Computed values

## GeSiC₂ (space group P3m1), point defect N_C (next to 3 Si), 1 in 18
PET-OMAD-S+D3(BJ) (machine-learned potential) results
substitution energy: -1.3 eV

## GeSe₂ (space group Ibam)
optB88-vdW results
volume: 29 Å³/atom

## TaWMo₂Se₈ (space group P3m1), neutral point defect V_Se (site 6 of 8), 36-atom cell
PBE+D3(BJ) results
mean outward shift of the defect site's first shell of neighbours: 0.007 Å
largest shift of a host atom: 0.081 Å

## cubic BAs (space group F4̄3m)
PET-OMat-S+D3(BJ) (machine-learned potential) results
volume: 14 Å³/atom
measured: volume = 13.63 Å³/atom (diffraction)

## FeB, (001) film, about 8 Å thick, with Mn for the outermost Fe
PBEsol results
magnetic moment: 0.9 μB/atom

## In₅AsSb₄(100) slab (space group I4̄m2), 9.3 Å film
PBE results
electron affinity: 4.0 eV

## CoNiSi₂ (space group Pmc2₁)
MACE-MPA-0 (machine-learned potential) results
formation energy: -0.5 eV/atom

## Pb2CdAs2 (space group Cmc21)
PBE results
remark: without LO-TO splitting
highest zone-center phonon: 160 cm-1

## wurtzite ZnS(101̄0) slab (space group P6₃mc), 9.8 Å film
PBEsol results
electron affinity: 3.7 eV
measured: ZnS (phase not stated): electron affinity = 3.82 eV (300 K)

## Fe4Co6MnNi5 (space group Fmmm)
PBE results
remark: doubtful: the cell and its end members may not have kept one structure
energy of mixing from Fe2Co3Ni3 and Fe2Co3Mn3 in the Pmmm structure: 27.59 meV/atom

## InGa₄Sb₅(112̄0) slab (space group R3m), 4.5 Å film
PBE results
surface energy: 0.3 J/m2

## cubic CsO₄Cl(110) slab (space group F4̄3m), 8.6 Å film
PBE0@PBE results
remark: doubtful: the cell's symmetry or starting geometry may have kept it from a lower structure
calculated band gap: 7.3 eV

## LuNi2B2C (space group I4/mmm), (100) surface, 3.4 Å film
PBE results
density of states within about 0.2 eV of the Fermi level: 0.513 states/eV per atom

## H₄CoO₂Cl₂ (space group C2/m), point defect Ni_Co, 1 in 4
r2SCAN results
net spin moment of the cell: 11 μB
largest spin moment on one atom: 2.665 μB

## Hf₃TiN₄ (space group Pm3̄m), substitutional vanadium impurity at the Ti site, 1 in 4
PBE results
density of states within about 0.4 eV of the Fermi level: 0.387 states/eV per atom

## Ag₂Ni₃Sn₂ (space group Cm)
r2SCAN results
formation energy: 0.1 eV/atom

## Hf₃Si₃N₈ (space group Pm)
PET-OMat-S (machine-learned potential) results
volume: 14 Å³/atom

## hexagonal La2O3 (space group P-3m1), (0001) surface, 18.5 Å film
PBE results
ionization potential: 5.5 eV

## Mg₂Cd₂Se₃Te(112̄0) slab (space group P3m1), 4.4 Å film
RPBE results
remark: doubtful: it includes the strain energy of another functional's geometry
surface energy: 0.2 J/m2

## Ni2CuSn (space group Cmcm)
PBE results
volume: 13 Å³/atom
measured: Ni2CuSn (Fm-3m): volume = 13.05 Å³/atom (diffraction)

## As2Sb2SeTe5 (space group Pm)
PBEsol+D3(BJ) results
remark: doubtful: the gap is so narrow that the bands may be crossed or inverted
calculated band gap: 0.0 eV

## HgZnTe2 (space group P3m1), (11-20) surface, 8.9 Å film
PBEsol results
ionization potential: 5.2 eV

## GaAl5PSb5 (space group Pm)
PBE results
formation energy: -0.2 eV/atom

## GeBi₂Se₄ (space group R3m), point defect Sb_Ge, 1 in 4
r2SCAN+rVV10 results
lattice constant a: 4.102 Å
lattice constant c: 39.95 Å
mean distance from the doped site to its 3 nearest neighbours: 2.717 Å
change in volume per atom: 1.560 %

## SnGeO₂ (space group P4/nmm), neutral point defect Cuᵢ, 32-atom cell, from the pure elements
PET-MAD-S 1.6 (machine-learned potential) results
remark: doubtful: it includes the strain energy of another functional's geometry
formation energy: 1.9 eV

## BaSrPI(112̄0) slab (space group R3m), 9.2 Å film
LDA results
ionization potential: 3.5 eV

## Ge₂Si₃(100) slab (space group C2/m), 11.4 Å film, hydrogen-capped
GLLB-SC results
calculated smallest direct gap: 1.735 eV

## Cs2CuF6 (space group Fm-3m), O substituting for F, 16.7% O
r2SCAN results
remark: doubtful
density of states within about 0.4 eV of the Fermi level: 0.521 states/eV per atom
spin polarisation near the Fermi level: 22.46 %

## SiGe₅P₈ (space group Pm)
PBE results
volume: 24 Å³/atom

## Mo₂SSe₃ (space group P3m1), point defect N_S, 1 in 4
r2SCAN+D3(BJ) results
lattice constant a: 3.254 Å
lattice constant c: 12.80 Å
mean distance from the doped site to its 3 nearest neighbours: 1.999 Å
change in volume per atom: -1.230 %

## MgZnO₂ (space group R3̄m), point defect Cu_Zn, under +1% of biaxial strain in the (0001) plane ({111} on the underlying cubic axes), 1 in 7
PBE results
substitution energy: 2.2 eV

## Sb2SeTe2 (space group R3m), sheet, 2 layers
PBE+D3(BJ) results
cleavage energy: 0.5 J/m2